Computed values

We ran the Bethe-Salpeter equation (on r2SCAN's bands) on PbMoO4 [I4_1/amd, No. 141] and found that its BSE-calculated electron–hole binding energy of the lowest-lying spin-singlet exciton is 0.532 eV, its energy offset ΔE of the lowest optically bright exciton from the lowest singlet state is 0.000 meV, its total oscillator strength of the lowest bright exciton is 1.81 per nm³ and its oscillator strength of the first bright exciton along its strongest polarization direction is 5.4 per nm³.
When NaLi6TaO6 [R-3m, No. 166] is calculated with r2SCAN, the magnetization M is 0.0 Bohr magnetons per atom.
When ZnS2 [Pa-3] is calculated with r2SCAN, the formation energy from the elements is -0.5 eV per atom.
When IrPt2B3 [P-3m1, No. 164] is calculated with time-dependent LDA, the main EELS peak energy (TDDFT) is 29.9 eV.
When BaZr2Se4 [P2_1/m, No. 11] is calculated with r2SCAN+rVV10, from the Fermi surface, the mean plasma energy ħω_p is 2.68 eV.
When ZrV2H4 [Fd-3m, No. 227] (without spin polarization) is calculated with r2SCAN, the formation energy from the elements is -0.4 eV per atom.
We ran r2SCAN on TlCaF3 [Pnma, No. 62] and found that its ρ is 5.77 g/cc, its signed distance to the hull of all other phases (positive above) is 33 meV per atom and its crystal binding energy relative to isolated atoms is 4.61 eV per atom.
We ran r2SCAN+rVV10 on CdIn2Te3Se [P1, No. 1] and found that its electron density-of-states effective mass is 0.14 m_e, its lightest principal electron mass is 0.12 m_e, its electron effective mass in the heaviest direction is 0.19 m_e, its energy of the next band above the CBM at the same k-point, relative to the CBM is 0.93 eV, its valence-band DOS effective mass is 1.30 m_e and its lowest hole effective mass in any crystal direction is 0.42 m_e.
When KNa2 [P6_3/mmc, No. 194] is calculated with r2SCAN, the average volume per atom is 49 Å³/atom. Experiment gives it a volume of 49.76 Å³/atom (diffraction).
We ran optB86b-vdW on CdI2 [P4_2/nmc, No. 137] and found that its average volume per atom is 41 Å³/atom. Experimentally, CdI2 (P3m1) has a volume of 35.47 Å³/atom (diffraction).
We ran r2SCAN+rVV10 on Mg2PBr [I-42d] and found that its magnetization M is 0.0 Bohr magnetons per atom.
We ran r2SCAN on PtHg [P4/mmm, No. 123] and found that its ρ is 18.67 g/cc, its crystal binding energy relative to isolated atoms is 3.08 eV per atom and its DOS at the Fermi level is 0.243 per eV per atom.
When TiSiTe [I4/mmm] is calculated with r2SCAN+rVV10, the formation energy from the elements is -0.6 eV per atom.
When Ge2P2Se6 [R-3, No. 148] is calculated with a fit to the RPA's screening (on r2SCAN's bands), the range-separation parameter is 1.20 Å⁻¹.
We ran HSE06 on LaCd2SbO6 [Cm] and found that its magnetization M is 0.0 Bohr magnetons per atom.
When KCN [R3m, No. 160] is calculated with HSE06, the static dielectric constant κ is 10. Experiment gives KCN (cubic, Fm-3m) a static permittivity of 6.2 (at 2 MHz).
We ran r2SCAN+rVV10, from the optical spectrum on WO2F [P4/mmm, No. 123] and found that its ħω_p (Drude) is 5.21 eV.
When TeSe [P3_221, No. 154] (gap: HSE06, wavelength: 589, thickness: 500) is calculated with r2SCAN+D4 with independent particles and HSE06's gap, where absorption reaches 1 per μm (remark: by direct transitions alone, 0.10 eV above the indirect gap), the absorption onset (α = 1 μm⁻¹) is 1.24 eV.
When RbCuO [Cmcm] is calculated with DD-r2SCANH with spin-orbit coupling, the calculated electronic band gap is 3.2 eV.
We ran r2SCAN on LiMgGa [P-3m1, No. 164] and found that its solar absorptance of a flat surface is 25 %, its plasmonic figure of merit −ε′/ε″ at 300 nm is 2.45, its reflectance R at λ = 300 nm is 80 % and its visible light transmittance of a film 10 nm thick is 15 %.
We ran r2SCAN+rVV10 on KNa2Li2Bi4 [I4/mmm, No. 139] and found that its average volume per atom is 27 Å³/atom.
When ordered Na0.5Li0.5NbO3 [Pc, No. 7] is calculated with r2SCAN, the calculated smallest direct band-gap energy Eg,dir is 3.57 eV.
We ran r2SCAN+D4 on GeAs2S [Pmmn, No. 59] and found that its ρ is 4.63 g/cc and its signed distance to the hull of all other phases (positive above) is 31 meV per atom.
When Th2GeN2Se2 [R-3m, No. 166] is calculated with r2SCAN, the calculated electronic band gap is 1.9 eV.
When HfSnS3 [Cmc21] is calculated with DD-r2SCANH with spin-orbit coupling, the lowest direct band-to-band transition energy minus band gap in DD-r2SCANH is 0.07 eV.
We ran anisotropic Eliashberg theory in PBEsol on Ti2TaGe [P4/mmm, No. 123] and found that its Tc obtained by solving the anisotropic Eliashberg equations is 1.2 K.
When KLiTe [P4/nmm, No. 129] is calculated with r2SCAN, the clamped-ion dielectric permittivity ε(∞) is 4.12.
We ran r2SCAN+rVV10 on thortveitite-type Mg2P2O7 and found that its average volume per atom is 11 Å³/atom. Measurements on it find a volume of 10.69 Å³/atom (diffraction).
We ran r2SCAN, for the best-conducting or the mean polarisation on CaGa [Cmcm, No. 63] (remark: above a zero of ε1 at 3.91 eV that is too damped to count) and found that its lowest plasmon energy for the most conductive or the average polarisation is 12.49 eV.
We ran an independent-particle absorption spectrum (r2SCAN, shifted to HSE06's gap) on Sr3Sn2GeTe6 [Pm, No. 6] (gap: HSE06, wavelength: 589, thickness: 500) and found that its calculated optical absorption edge minus bandgap is 0.01 eV, its polarization anisotropy of the absorption onset is 0.26 eV, its α at λ = 589 nm is 41.45 per μm, its maximum theoretical power conversion efficiency (PCE) of a solar absorber layer 500 nm thick is 32.4 %, its real refractive index (589 nm) is 4.46 and its birefringence at 589 nm is 0.626.
We ran HSE06 on monoclinic CuF2 and found that its calculated electronic band gap is 4.7 eV.
We ran r2SCAN+rVV10 on Ac2O2Te [P-3m1, No. 164] and found that its electron density-of-states effective mass is 0.41 m_e, its lightest principal electron mass is 0.38 m_e, its electron effective mass in the heaviest direction is 0.45 m_e, its energy of the next band above the CBM at the same k-point, relative to the CBM is 2.75 eV, its valence-band DOS effective mass is 1.88 m_e and its lowest hole effective mass in any crystal direction is 0.62 m_e.